First-principles data

| compound | symmetry | case | theory | remark | result | expt. |
|---|---|---|---|---|---|---|
| rock salt zirconium nitride | Fm-3m | - | DFT-PBE | - | volume 12 Å³/atom | volume = 11.99 Å³/atom (diffraction) |
| In2AlSb3 | Imm2 | - | DFT-PBEsol | doubtful: the gap is so narrow that the bands may be inverted | electron effective mass 0.02 m_e | - |
| Al3As2Sb | P3m1 | +0.75% strain applied along the [0001] axis | PET-MAD-S 1.6 (machine-learned potential) | - | lowest optical phonon at the zone centre (negative if imaginary) 56.22 cm⁻¹ | - |
| ordered PbTe0.5S0.5 | R-3m | -1.5% biaxial strain parallel to (0001) | DFT-PBE | - | strain normal to the (0001) plane 1.520 % | - |
| Mn-Fe-Pt-Ni compound MnFePtNi | Pmmm | +1% biaxial strain parallel to (100) | DFT-PBEsol | not the ground state | volume 12 Å³/atom | - |
| alpha-BeCl2 | Ibam | - | PBE+D3 | - | static dielectric constant 4 | - |
| rhombohedral BiAlO3 | - | +2% (0001) biaxial strain, out-of-plane dimension fixed | DFT-PBE | - | energy relative to the unstrained cell 10.77 meV/atom; mean in-plane stress, positive in tension 7.197 GPa | - |
| cubic boron arsenide | F-43m | - | HSEsol | - | calculated band gap 1.8 eV | band gap = 1.82 eV (cubic (zinc blende), single crystal, 300 K, UV-visible absorption) |